Simulation summary

Compound; Symmetry; Case; experimental value; Functional; Remark; Result
C24H14N2O2Te2; P21/c, No. 14; -; -; rVV10; without LO-TO splitting; highest Γ-point phonon frequency 3370 cm^-1
NpSi3; P4/mmm, No. 123; -; -; DFT-PBEsol; -; "C33 260.5 GPa; C44 121.8 GPa; maximum local spin moment 2.246 μ_B; ν_VRH 0.184; aggregate compressional wave velocity V_P 5.505 km/s; transverse wave speed c_T in a polycrystalline solid 3.427 km/s"
LaTaO4 (lanthanum tantalate); I41/a, No. 88; under an applied pressure of 20 GPa; LaTaO4 (Cmc21) at ambient pressure: volume = 13.63 Å³/atom (diffraction); DFT-PBEsol; -; V/N 12.0 Å^3/atom
HgI2 (mercuric iodide); Cmc21, No. 36; -; a = 4.734, b = 7.408, c = 13.943 Å (diffraction, on the paper's own axes); r2SCAN+D3(BJ); doubtful; "average nearest-neighbor distance 2.658 angstrom; cell parameter a 4.679 angstrom; length of lattice vector b 7.477 angstrom; mean first-shell distance ⟨R⟩ for the I site 2.659 angstrom"